First-principles data

When PbGeSi4 [P3m1] is calculated with PET-OMAD-S (machine-learned potential), the E$_f$ is 0.22 eV/atom.
When rhombohedral SrPtF [No. 166] is calculated with PET-MAD-S 1.6 (machine-learned potential), the E$_f$ is -2.45 eV/atom.
We ran PET-OMat-S (machine-learned potential) on rhombohedral Be$_4$ZnSe$_5$ [No. 160] and found that its E$_f$ is -0.76 eV/atom.
When tetragonal IrAl [No. 123] is calculated with PET-OMat-S (machine-learned potential), the E$_f$ is -0.95 eV/atom. In experiments on IrAl (Pm-3m), the formation enthalpy is -185 kJ/mol (give or take 0.018, by direct synthesis calorimetry).
We ran rev-vdW-DF2 on tetragonal Pt$_2$CuSi [No. 123] (remark: doubtful: it includes the strain energy of another functional's geometry) and found that its E$_f$ is -0.29 eV/atom.
We ran r2SCAN on cubic Sc$_3$PtO [No. 221] and found that its E$_f$ is -1.89 eV/atom.
When trigonal Ba$_3$O$_2$S [No. 164] is calculated with PBEsol, the E$_f$ is -2.41 eV/atom.
When orthorhombic ZrNbMo$_2$N$_4$ [No. 25] is calculated with r2SCAN, the E$_f$ is -1.00 eV/atom.
We ran AM05 on monoclinic Sr$_2$LaTaO$_6$ [No. 12] and found that its E$_f$ is -3.19 eV/atom.
When rhombohedral Cu$_2$MoBr$_6$ [No. 148] is calculated with r²SCAN+rVV10, the E$_f$ is -0.73 eV/atom.
When tetragonal BeHg$_4$Se$_5$ [No. 82] is calculated with MS2 (remark: doubtful: it includes the strain energy of another functional's geometry), the E$_f$ is -0.30 eV/atom.
When triclinic Be$_2$Zn$_3$CdSe$_4$Te$_2$ [No. 1] is calculated with LDA (remark: doubtful: it includes the strain energy of another functional's geometry), the E$_f$ is -0.53 eV/atom.